Simulation summary

Q: What does HSE06 give for the Rb-Li-Bi compound Rb2LiBi (space group Cmcm, orthorhombic) (+1% biaxial strain in the (001) plane)?
A: The unit-cell parameter a is 11.37 angstrom, the b-axis lattice constant is 9.015 angstrom, the lattice parameter c is 6.580 angstrom, the ρ_calc is 3.809 g/cm³, the average nearest-neighbor distance ⟨dNN⟩ is 3.293 angstrom and the shortest center-to-vertex distance in the Bi coordination polyhedron is 2.759 angstrom.

Task: estimate the r²SCAN result for HP3-silicon disulfide.
Answer: unit-cell parameter a 5.543 angstrom, lattice parameter c 8.697 angstrom, ρ_calc 2.292 g/cm³, average nearest-neighbor distance ⟨dNN⟩ 2.136 angstrom and mean nearest-neighbour (NN) distance of sulfur for a coordination number of 2 2.136 angstrom
In experiments on SiS2 (I-42d), a = 5.42, c = 8.718 Å (diffraction). In experiments on SiS2 (Ibam), the density is 2020 kg/m³ (298 K).

Task: estimate the r²SCAN result for Hf4AuGeC2 (space group P-6m2, hexagonal).
Answer: unit-cell parameter a 3.293 angstrom, lattice parameter c 13.72 angstrom, ρ_calc 12.98 g/cm³ and average nearest-neighbor distance ⟨dNN⟩ 2.430 angstrom

Task: estimate the r²SCAN result for the Nb-V-Mo compound NbVMo2 (space group Fm-3m, cubic).
Answer: unit-cell parameter a 6.287 angstrom, ρ_calc 8.972 g/cm³ and average nearest-neighbor distance ⟨dNN⟩ 2.723 angstrom

Q: What does HSE06 give for Be2Si2PSb3 (space group C2, monoclinic)?
A: The unit-cell parameter a is 12.50 angstrom, the b-axis lattice constant is 5.629 angstrom, the lattice parameter c is 5.616 angstrom, the ρ_calc is 4.413 g/cm³, the average nearest-neighbor distance ⟨dNN⟩ is 2.306 angstrom and the conventional unit cell angle β is 116.4 deg.

Task: estimate the r²SCAN result for AlBP2 (space group P3m1) (+1.5% uniaxial strain along [1-100]).
Answer: unit-cell parameter a 3.545 angstrom, lattice parameter c 5.978 angstrom, ρ_calc 2.569 g/cm³, average nearest-neighbor distance ⟨dNN⟩ 2.089 angstrom, shortest center-to-vertex distance in the Al coordination polyhedron 2.265 angstrom and longest center-to-vertex distance in the Al coordination polyhedron 2.374 angstrom

Q: What does r²SCAN give for Li2LuO6Br (space group R-3) (at 8 GPa)?
A: The unit-cell parameter a is 4.888 angstrom, the lattice parameter c is 14.38 angstrom, the ρ_calc is 6.105 g/cm³, the average nearest-neighbor distance ⟨dNN⟩ is 1.830 angstrom and the ⟨d⟩ from the Br site to its 6 NNs is 1.764 angstrom.

Task: estimate the r²SCAN result for Ti6Sn2O (titanium tin oxide) (space group Fm-3m, cubic).
Answer: unit-cell parameter a 8.324 angstrom, ρ_calc 6.226 g/cm³ and average nearest-neighbor distance ⟨dNN⟩ 2.317 angstrom

Task: estimate the r²SCAN result for NbCo3Al2 (space group P4/mmm) (at 20 GPa).
Answer: unit-cell parameter a 2.708 angstrom, lattice parameter c 9.150 angstrom, ρ_calc 8.013 g/cm³, average nearest-neighbor distance ⟨dNN⟩ 2.407 angstrom, shortest center-to-vertex distance in the Nb coordination polyhedron 2.612 angstrom and longest center-to-vertex distance in the Nb coordination polyhedron 2.708 angstrom

Task: estimate the HSE06 result for Ba2RuAlO6 (barium ruthenium aluminum oxide) (space group Fm-3m, cubic) (remark: not the ground state).
Answer: unit-cell parameter a 7.866 angstrom, ρ_calc 6.806 g/cm³, average nearest-neighbor distance ⟨dNN⟩ 2.129 angstrom, shortest center-to-vertex distance in the Ba coordination polyhedron 2.781 angstrom and longest center-to-vertex distance in the Ba coordination polyhedron 2.781 angstrom

Task: estimate the r²SCAN result for Mg2CdZnO4 (space group R-3m) (at 15 GPa).
Answer: unit-cell parameter a 2.989 angstrom, lattice parameter c 29.73 angstrom, ρ_calc 6.290 g/cm³, average nearest-neighbor distance ⟨dNN⟩ 2.092 angstrom, shortest center-to-vertex distance in the Zn coordination polyhedron 2.107 angstrom and longest center-to-vertex distance in the Zn coordination polyhedron 2.107 angstrom

Q: What does r²SCAN give for Ba3FeBi2O9 (barium iron bismuth oxide) (space group P-3m1, trigonal) (at 3 GPa)?
A: The unit-cell parameter a is 5.900 angstrom, the lattice parameter c is 7.253 angstrom, the ρ_calc is 7.821 g/cm³, the average nearest-neighbor distance ⟨dNN⟩ is 2.232 angstrom, the shortest center-to-vertex distance in the Fe coordination polyhedron is 1.998 angstrom and the longest center-to-vertex distance in the Fe coordination polyhedron is 1.998 angstrom.

Q: What does HSE06 give for CdZnIn4O8 (cadmium zinc indium oxide) (space group R3m, rhombohedral) (+0.8% biaxial strain in the (0001) plane)?
A: The unit-cell parameter a is 6.499 angstrom, the lattice parameter c is 15.33 angstrom, the ρ_calc is 6.797 g/cm³, the average nearest-neighbor distance ⟨dNN⟩ is 2.120 angstrom, the shortest center-to-vertex distance in the In coordination polyhedron is 2.097 angstrom and the longest center-to-vertex distance in the In coordination polyhedron is 2.226 angstrom.

Task: estimate the r²SCAN result for Hg4SSeTe2 (space group Amm2, orthorhombic).
Answer: unit-cell parameter a 4.475 angstrom, b-axis lattice constant 8.970 angstrom, lattice parameter c 12.57 angstrom, ρ_calc 7.690 g/cm³, average nearest-neighbor distance ⟨dNN⟩ 2.678 angstrom and mean nearest-neighbour (NN) distance of mercury for a coordination number of 4 2.739 angstrom

Task: estimate the r²SCAN result for BaAs3 (barium arsenide) (space group C2/m, monoclinic) (+1.6% biaxial strain in the (001) plane).
Answer: unit-cell parameter a 10.39 angstrom, b-axis lattice constant 7.964 angstrom, lattice parameter c 6.043 angstrom, ρ_calc 5.258 g/cm³, average nearest-neighbor distance ⟨dNN⟩ 2.671 angstrom and shortest center-to-vertex distance in the Ba coordination polyhedron 3.302 angstrom
Experiment gives BaAs3 (C2/m) a = 10.162 Å (quoted crystal data, on the paper's own axes).

Task: estimate the r²SCAN result for blue gold (AuIn2).
Answer: unit-cell parameter a 6.575 angstrom, ρ_calc 9.967 g/cm³ and average nearest-neighbor distance ⟨dNN⟩ 2.847 angstrom
Measurements on it find a = 6.51 Å (CaF2 type) and a density of 10.3 g/cm³.

Task: estimate the r²SCAN result for ScAgGa (space group Imm2).
Answer: unit-cell parameter a 4.450 angstrom, b-axis lattice constant 6.489 angstrom, lattice parameter c 7.683 angstrom, ρ_calc 6.664 g/cm³ and average nearest-neighbor distance ⟨dNN⟩ 2.705 angstrom

Q: What does r²SCAN give for B2 NiAl (space group Pm-3m)?
A: The unit-cell parameter a is 2.861 angstrom, the ρ_calc is 6.075 g/cm³, the average nearest-neighbor distance ⟨dNN⟩ is 2.478 angstrom and the shortest interatomic distance involving Ni is 2.478 angstrom.
As measured, it has a = 2.88 Å (CsCl type, 298 K) and a density of 5.9 g/cm³ (298 K).

Task: estimate the r²SCAN result for Ga3P2As (space group I-4m2, tetragonal) (-3% biaxial strain in the (001) plane).
Answer: unit-cell parameter a 3.788 angstrom, lattice parameter c 16.97 angstrom, ρ_calc 4.720 g/cm³, average nearest-neighbor distance ⟨dNN⟩ 2.354 angstrom, shortest center-to-vertex distance in the As coordination polyhedron 2.403 angstrom and longest center-to-vertex distance in the As coordination polyhedron 2.403 angstrom

Task: estimate the r²SCAN result for LaYRu2Co2B4 (space group C222, orthorhombic).
Answer: unit-cell parameter a 5.331 angstrom, b-axis lattice constant 9.785 angstrom, lattice parameter c 5.335 angstrom, ρ_calc 7.053 g/cm³, average nearest-neighbor distance ⟨dNN⟩ 2.255 angstrom and shortest center-to-vertex distance in the Co coordination polyhedron 2.047 angstrom

Task: estimate the r²SCAN result for GeSi7 (space group I-42m).
Answer: unit-cell parameter a 5.465 angstrom, lattice parameter c 10.93 angstrom, ρ_calc 2.740 g/cm³, average nearest-neighbor distance ⟨dNN⟩ 2.359 angstrom, shortest center-to-vertex distance in the Ge coordination polyhedron 2.397 angstrom and longest center-to-vertex distance in the Ge coordination polyhedron 2.397 angstrom

Task: estimate the HSE06 result for Ag2ZnSiO4 (space group Pc, monoclinic) (-1% uniaxial strain along [001]).
Answer: unit-cell parameter a 5.462 angstrom, b-axis lattice constant 5.560 angstrom, lattice parameter c 8.725 angstrom, ρ_calc 5.885 g/cm³, average nearest-neighbor distance ⟨dNN⟩ 1.852 angstrom and shortest center-to-vertex distance in the O coordination polyhedron 1.632 angstrom
Experiment gives Ag2ZnSiO4 (Pc) a = 5.42 Å (powder X-ray diffraction, on the paper's own axes).

Q: What does r²SCAN give for D019 MoIr3?
A: The unit-cell parameter a is 5.503 angstrom, the lattice parameter c is 4.387 angstrom, the ρ_calc is 19.41 g/cm³, the average nearest-neighbor distance ⟨dNN⟩ is 2.707 angstrom, the shortest center-to-vertex distance in the Ir coordination polyhedron is 2.707 angstrom and the longest center-to-vertex distance in the Ir coordination polyhedron is 2.757 angstrom.
As measured, it has a = 5.487, c = 4.385 Å (MgCd3 type).

Q: What does r²SCAN give for SrNiSnGe2 (strontium nickel tin germanide) (space group I4mm, tetragonal)?
A: The unit-cell parameter a is 4.523 angstrom, the lattice parameter c is 10.22 angstrom, the ρ_calc is 6.515 g/cm³ and the average nearest-neighbor distance ⟨dNN⟩ is 2.624 angstrom.

Task: estimate the r²SCAN result for the Sc-Ru-Ni compound Sc2RuNi (space group P4/mmm, tetragonal).
Answer: unit-cell parameter a 3.200 angstrom, lattice parameter c 6.232 angstrom, ρ_calc 6.496 g/cm³ and average nearest-neighbor distance ⟨dNN⟩ 2.744 angstrom

Q: What does r²SCAN give for Si5C (space group I-4m2, tetragonal)?
A: The unit-cell parameter a is 3.579 angstrom, the lattice parameter c is 15.42 angstrom, the ρ_calc is 2.563 g/cm³ and the average nearest-neighbor distance ⟨dNN⟩ is 2.167 angstrom.

Task: estimate the r²SCAN result for the Pd-Sn compound PdSn2 (space group Fm-3m, cubic).
Answer: unit-cell parameter a 6.481 angstrom, ρ_calc 8.390 g/cm³ and average nearest-neighbor distance ⟨dNN⟩ 2.806 angstrom

Task: estimate the r²SCAN result for Pd2B (palladium boride) (space group Pnnm, orthorhombic) (-3.6% biaxial strain in the (100) plane).
Answer: unit-cell parameter a 4.958 angstrom, b-axis lattice constant 4.950 angstrom, lattice parameter c 3.033 angstrom, ρ_calc 9.978 g/cm³, average nearest-neighbor distance ⟨dNN⟩ 2.090 angstrom and shortest center-to-vertex distance in the Pd coordination polyhedron 2.090 angstrom
In the lab, Pd2B (Pnnm) shows a = 4.692, b = 5.127, c = 3.11 Å (diffraction, on the paper's own axes). In the lab, unstrained Pd2B (orthorhombic, Pnnm) shows a density of 9.93 g/cm³ (theoretical density).

Task: estimate the r²SCAN result for the Pd-Au compound Pd3Au (space group I4/mmm, tetragonal).
Answer: unit-cell parameter a 3.963 angstrom, lattice parameter c 7.921 angstrom, ρ_calc 13.78 g/cm³, average nearest-neighbor distance ⟨dNN⟩ 2.801 angstrom, shortest center-to-vertex distance in the Au coordination polyhedron 2.801 angstrom and longest center-to-vertex distance in the Au coordination polyhedron 2.802 angstrom

Task: estimate the r²SCAN result for the Pt-Au compound Pt4Au (space group R-3m, rhombohedral).
Answer: unit-cell parameter a 2.790 angstrom, lattice parameter c 34.92 angstrom, ρ_calc 20.68 g/cm³ and average nearest-neighbor distance ⟨dNN⟩ 2.790 angstrom

Task: estimate the r2SCAN+D3(BJ) result for titanium tritelluride (TiTe3) (space group P2_1/m, monoclinic).
Answer: unit-cell parameter a 5.868 angstrom, b-axis lattice constant 3.734 angstrom, lattice parameter c 9.969 angstrom, ρ_calc 6.621 g/cm³, average nearest-neighbor distance ⟨dNN⟩ 2.815 angstrom and conventional unit cell angle β 98.50 deg

Task: estimate the r²SCAN result for MgLaCuP2 (space group P3m1) (-2.4% biaxial strain in the (11-20) plane).
Answer: unit-cell parameter a 4.090 angstrom, lattice parameter c 6.757 angstrom, ρ_calc 4.801 g/cm³, average nearest-neighbor distance ⟨dNN⟩ 2.534 angstrom, shortest center-to-vertex distance in the Cu coordination polyhedron 2.430 angstrom and longest center-to-vertex distance in the Cu coordination polyhedron 2.527 angstrom